Simulation summary

[MACE-MPA-0 (machine-learned potential)] HfGe2 (Cmcm), +2% uniaxial strain along [001]: cell volume per atom = 18.0 Å³ per atom [measured: unstrained HfGe2 (Cmcm): volume = 18.03 Å³/atom (diffraction)]
[MS-PBEl] La2AgMg (Amm2): cell volume per atom = 29.1 Å³ per atom